First-principles data

ordered MnSe₀.₅Te₀.₅ (P-6m2) / AM05 / average vF 3.294 10⁵ m/s / largest on-site spin moment 3.813 Bohr magnetons
sodium manganese iron oxide Na₆Mn₂FeO₆ (C2/c) / DFT-r2SCAN / largest on-site spin moment 4.360 Bohr magnetons
Ni3S4 (Fd-3m), -0.8% biaxial strain in the (001) plane / DFT-PBEsol / V/N 14.3 Å3/atom; vs measured: unstrained Ni3S4 (Fd-3m): volume = 16.05 Å³/atom (diffraction)
indium gallium arsenide InGa₂As₃ (Pm), Pm atomic arrangement with 50% mixed pairs / PET-MAD-S 1.6 (machine-learned potential) / V/N 24.7 Å3/atom